Simulation summary

| Compound | Space group | System | Method | Remark | Result | experiment |
|---|---|---|---|---|---|---|
| WO3 | Pm-3m | -2% uniaxial strain along [110] | MACE-MPA-0 (machine-learned potential) | without LO-TO splitting | highest Γ-point phonon frequency 609 cm-1 | - |
| MoN2Nb | Pmma | - | r2SCAN | doubtful: it includes the strain energy of another functional's geometry | energy difference ΔE with respect to the P-3m1 arrangement having 25% dissimilar-atom pairs -9.096 meV atom⁻¹ | - |
| GeHf3O8 | Pmm2 | - | PBEsol | - | conduction-band effective mass 0.45 m_0 | - |
| Al4Ni2Ti3 | C222 | in the W3Ni2Al4 lattice | rev-vdW-DF2 | - | electronic DOS in a window of about ±0.2 eV centered on the Fermi energy 0.982 states/eV per atom | - |
| AgCuIn2 | Pmm2 | - | PBEsol | - | E_f 0.10 eV atom⁻¹ | - |
| Cu3Au-type Cu3Pd | - | - | PBE | - | electronic DOS in a window of about ±0.2 eV centered on the Fermi energy 0.366 states/eV per atom | - |
| Br2CsIPb | Amm2 | - | PBEsol | - | conduction-band effective mass 0.16 m_0 | - |
| Fe2Ge | P63/mmc | - | revTPSS | - | electronic DOS in a window of about ±0.2 eV centered on the Fermi energy 0.882 states/eV per atom; spin polarization near the Fermi level -39.00 %; highest spin moment of any atom 2.387 μ_B | - |
| MoS6Se2W3 | Cm | -0.8% uniaxial deformation along [001] | r2SCAN | - | calculated minimum direct band gap 1.495 eV | - |
| Si2Zr | Fddd | - | PBEsol | - | ρ_calc 5.029 g/cm3; mean nearest-neighbour (NN) spacing 2.644 Å; unit cell dimension a 5.068 Å; lattice constant b 8.608 Å; c 8.925 Å; avg. NN distance at the Zr site (10 neighbors) 2.816 Å | Si2Zr (orthorhombic, Cmcm): density 4880 kg/m³ |
| SSeTeZn3 | P3m1 | - | PBEsol | - | average volume per atom 23.0 Å³/atom | - |
| Ag7InO4 | C2/m | - | PBEsol | - | unit cell dimension a 7.270 Å; lattice constant b 6.254 Å; c 9.605 Å; ρ_calc 7.316 g/cm3; mean nearest-neighbour (NN) spacing 2.079 Å; interaxial angle β in the conventional cell 103.9 degrees | - |
| Cd2Zr | I4/mmm | - | PBEsol | - | average volume per atom 20.5 Å³/atom | - |
| Al3CoCuNi | P4mm | - | PET-OMat-S (machine-learned potential) | - | elastic stiffness c44 113.3 GPa; Poisson's ratio (Voigt–Reuss–Hill average) 0.291; longitudinal wave velocity of the polycrystalline aggregate 6.352 km/s; transverse sound velocity vt of the polycrystalline aggregate 3.446 km/s; ΘD (elastic) 496.1 K | - |
| Pt | Fm-3m | - | PBE | - | elastic stiffness c44 63.69 GPa | C44 76.5 GPa (single crystal, 300 K) |
| CrO6W | P21/m | - | LDA | - | conduction-band effective mass 1.12 m_0 | - |
| Li6O6W | R-3 | - | PBE | - | static k value 13.4 | - |
| V3PdCu3Mg | P4mm | +2.4% biaxial strain in the (001) plane, other dimensions held | LDA | doubtful: the average over energy may be far from the value at the Fermi level itself, and can even change the other way | electronic DOS in a window of about ±0.2 eV centered on the Fermi energy 0.615 states/eV per atom | - |
| Ge2Ru | Cmce | +2% isotropic strain within the (001) plane | r2SCAN | - | electronic DOS in a window of about ±0.4 eV centered on the Fermi energy 0.542 states/eV per atom; strain energy 5.651 meV atom⁻¹; average in-plane stress (tensile positive) 2.843 GPa | - |
| HfMgO8Ta2 | P2 | in the MgTiTa2O8 lattice | PBEsol | - | ΘD (elastic) 443.6 K | - |
| GaNbC2 | P3m1 | - | PBE | - | electronic DOS in a window of about ±0.4 eV centered on the Fermi energy 0.305 states/eV per atom | - |
| Co3Ge2 | P-6m2 | -1.5% uniaxial deformation along [0001] | CHGNet 0.3.0 (machine-learned potential) | - | average volume per atom 12.9 Å³/atom | - |
| KLaO6Ti2 | Amm2 | - | LDA | - | calculated VBM–CBM gap 2.05 eV | - |
| 2H-GaP | - | - | GW (G0W0 from PBE) | - | calculated VBM–CBM gap 2.02 eV | GaP (P63mc): band gap 2.19 eV (nanostructure, film, 10 K, photoluminescence excitation) |
| cubic O3SrV | Pm-3m | ferromagnetic configuration | PBEsol | doubtful | magnetic moment 0.07 μ_B/atom | - |
| CdLu2Se4 | Fd-3m | +1.5% isotropic strain within the (110) plane | PET-OMat-S (machine-learned potential) | - | strain energy 3.459 meV atom⁻¹; average in-plane stress (tensile positive) 1.307 GPa | - |
| SeTeZn2 | R-3m | - | PET-OMat-S (machine-learned potential) | - | average volume per atom 21.7 Å³/atom | - |
| CPbSiSn | R3m | in the GeSiCSn lattice | rev-vdW-DF2 | - | electronic DOS in a window of about ±0.2 eV centered on the Fermi energy 0.307 states/eV per atom | - |
| BGaIn2P4 | Pm | - | r2SCAN+D4 | - | calculated minimum direct band gap 0.423 eV | - |
| Se5TaV | I4mm | - | PBE | - | electronic DOS in a window of about ±0.2 eV centered on the Fermi energy 0.566 states/eV per atom; spin polarization near the Fermi level 36.59 %; highest spin moment of any atom 0.929 μ_B | - |
| PtPdNi2Si4 | Pm | - | rSCAN | - | electronic DOS in a window of about ±0.2 eV centered on the Fermi energy 0.236 states/eV per atom | - |
| LaZn2 | Fd-3m | - | PBE | doubtful | electronic DOS in a window of about ±0.2 eV centered on the Fermi energy 0.485 states/eV per atom | - |